monoclinic GaScIn<sub>2</sub>N<sub>4</sub> (Cm), -2% biaxial strain in the (100) plane | MACE-MPA-0 (machine-learned potential) | volume per atom 11.5 Å³ per atom
tetragonal PdAuSn (I4mm) | PBEsol | volume per atom 17.8 Å³ per atom
monoclinic MgInAlSe<sub>2</sub>S<sub>2</sub> (C2) | PET-OMAD-S (machine-learned potential) | volume per atom 25.0 Å³ per atom
orthorhombic Mo<sub>2</sub>N (Pmmn) | LDA | volume per atom 11.6 Å³ per atom [measured: Mo2N (I41/amd): volume = 11.76 Å³/atom (diffraction)]
rhombohedral Rh<sub>4</sub>Bi<sub>4</sub>Se<sub>3</sub>S (R3), -0.8% uniaxial strain along [11-20] | HISS+SOC | volume per atom 20.3 Å³ per atom
tetragonal In<sub>2</sub>AlNP<sub>2</sub> (I-4m2) | r2SCAN | volume per atom 20.3 Å³ per atom
orthorhombic Y<sub>2</sub>PtAg (Amm2) | HSEsol | volume per atom 22.7 Å³ per atom
LaHg3Al (I4mm), +0.5% biaxial strain in the (001) plane | r²SCAN+SOC | volume per atom 23.9 Å³ per atom
trigonal CdHg<sub>3</sub>Sn<sub>4</sub>Se<sub>4</sub> (P3m1) | PBEsol | volume per atom 25.8 Å³ per atom
trigonal TiSnTaSe<sub>6</sub> (P3m1) | rVV10 | volume per atom 24.2 Å³ per atom
ilmenite-type CaSnO<sub>3</sub>, -2% biaxial strain in the (0001) plane | rigid-ion Morse (force field) | volume per atom 13.1 Å³ per atom [measured: unstrained CaSnO3 (R-3): volume = 13.29 Å³/atom (diffraction)]
trigonal NiAu<sub>3</sub>In<sub>2</sub> (P-3m1) | r2SCAN | volume per atom 17.6 Å³ per atom